Calculations on orthorhombic BaLa3Ga5Al in Amm2 with r2SCAN yield a formation energy of -0.66 eV/atom.
With PBEsol, we obtain for orthorhombic CaThGe3 in Immm a formation energy of -0.68 eV/atom.
Calculations on Ca4Y2Se7 in P-1 with r2SCAN yield a formation energy of -2.26 eV/atom.
Calculations on tetragonal Li2SrSnS4 in I-42m with r²SCAN+rVV10 yield a formation energy of -1.44 eV/atom.
With r2SCAN, we obtain for Rh6SiAsP in P3m1 a formation energy of -0.71 eV/atom.
With r²SCAN+rVV10, we obtain for monoclinic Te2I in P2_1/m a formation energy of 0.00 eV/atom.
With r2SCAN, we obtain for rhombohedral ZnAl2Ir2O7 in R3m a formation energy of -1.90 eV/atom.
Calculations on Cs3NaW2O8 in P-4 with r2SCAN yield a formation energy of -2.30 eV/atom.
With HSE06, we obtain for tetragonal TlAlO2 in I-42d a formation energy of -2.15 eV/atom.
With r2SCAN, we obtain for cubic Pd8H in F-43m a formation energy of -0.01 eV/atom.
Calculations on trigonal SrGaSiH in P3m1 with r²SCAN+rVV10 yield a formation energy of -0.53 eV/atom.
Calculations on orthorhombic ordered Ta0.5Nb0.5WS4 in Pmm2 with r²SCAN+rVV10 yield a formation energy of -1.05 eV/atom.
With r2SCAN, we obtain for cubic Gd2RuPd in Fm-3m a formation energy of -0.54 eV/atom.
With r2SCAN, we obtain for trigonal NiS2 in P-3m1 a formation energy of -0.32 eV/atom. Measurements on NiS2 (Pa-3) find a formation enthalpy of -34 kcal/mol (298 K).
With r2SCAN, we obtain for orthorhombic Li5AlO4 in Pmmn a formation energy of -2.39 eV/atom.
With rev-vdW-DF2, we obtain for rhombohedral YOI in R-3m a formation energy of -2.80 eV/atom.
With r²SCAN+rVV10, we obtain for orthorhombic InAlS3 in Cmc2_1 a formation energy of -1.01 eV/atom.
With r2SCAN, we obtain for tetragonal NbSiAs in P4/nmm a formation energy of -0.64 eV/atom.
With r²SCAN+rVV10, we obtain for BaCaSe2 in R-3m a formation energy of -2.33 eV/atom.
With r2SCAN, we obtain for EuIr2Sb2 in P4/nmm a formation energy of -0.62 eV/atom.
With r2SCAN, we obtain for orthorhombic LuNiAl4 in Cmcm a formation energy of -0.55 eV/atom.
With r2SCAN, we obtain for orthorhombic PmIr3Si2 in Imma a formation energy of -1.04 eV/atom.
Calculations on NaScBr3F in Cmmm with r²SCAN+rVV10 yield a formation energy of -2.38 eV/atom.
With r2SCAN, we obtain for tetragonal Cu3Se2 in P-42_1m a formation energy of -0.19 eV/atom. In the lab, Cu3Se2 (P-421m) shows a formation enthalpy of -94.6 kJ/mol (powder, 298.15 K, EMF).
Calculations on Y2W3O12 in R32 with r2SCAN yield a formation energy of -2.83 eV/atom. Experimentally, Y2W3O12 (Pbcn) has a formation enthalpy of -4740 kJ/mol, or -2.89 eV/atom.
Calculations on CaCeBi2O6 in P-1 with r2SCAN yield a formation energy of -2.34 eV/atom.
Calculations on trigonal LiCrS2 in P-3m1 with r²SCAN+rVV10 yield a formation energy of -1.31 eV/atom.
Calculations on tetragonal K2MgCl4 in I4/mmm with r²SCAN+rVV10 yield a formation energy of -2.28 eV/atom.
Calculations on cubic LiLu2Ru in Fm-3m with r²SCAN+rVV10 yield a formation energy of -0.31 eV/atom.
Calculations on Sr2CaTeO6 in C2/m with r2SCAN yield a formation energy of -2.61 eV/atom.
Calculations on hexagonal Li3BiS4 in P6_3/mmc with r²SCAN+rVV10 yield a formation energy of -0.97 eV/atom.
With r2SCAN, we obtain for orthorhombic KBaCa2Sb2F in Cmcm a formation energy of -1.80 eV/atom.